Within GGA-PBEsol, TiGeO4 (P21212) is found to have a high-frequency dielectric constant ε_∞ of 6.20, a lowest optical phonon frequency ω_opt(Γ) of 161 1/cm, a top of the phonon spectrum at Γ with the LO–TO correction applied of 793 1/cm and a mean infrared-active phonon frequency of 257 1/cm.
Within r2SCAN, at 300 K with vibrations, Li2B4O7 (I4_1cd) is found to have a V(300 K) from r2SCAN with phonon contributions of 9.04 Å³/atom. In experiments on it, the volume is 8.89 Å³/atom (diffraction).
AlGa (P4/mmm) was studied in r²SCAN, where its mean interband contribution to Im ε between 800 and 2500 nm equals 38.1, its mean absorption cross section per unit volume of a small sphere in water at wavelengths from 700 to 1350 nm equals 0.8 μm² per μm³ and its mean absorption cross section per unit volume of a small sphere in water at wavelengths from 400 to 700 nm equals 1.7 μm² per μm³.
Within r²SCAN, BeZrSi (I4_1md) is found to have a total magnetic moment per atom of 0.0 μB per atom.